Simulation summary

Experiment gives GaLiSe2 (Pna21) a volume of 22.98 Å³/atom (diffraction). When chalcopyrite GaLiSe2 is calculated with DFT (PBEsol), the volume is 23.0 A^3/atom.
As measured, unstrained NiS (hexagonal NiAs-type, low-temperature phase, P63/mmc) has a band gap of 0.15 eV (single crystal, optical reflectivity). When α-NiS (P63/mmc) (+2.4% biaxial strain in the (11-20) plane) is calculated with PBE+D2, the computed band gap E_g is 0.00 eV.
We ran MACE-MPA-0+D3(BJ) (machine-learned potential) on SnSiO4 (F-43m) and found that its volume is 22.8 A^3/atom.
We ran DFT (PBEsol) on TiGeSi (Fdd2) (-1.6% biaxial strain in the (001) plane) and found that its density of states within about 0.2 eV of the Fermi energy is 0.353 states/eV per atom, its energy relative to the unstrained structure is 11.14 meV atom⁻¹ and its average in-plane stress (tensile positive) is -7.251 GPa.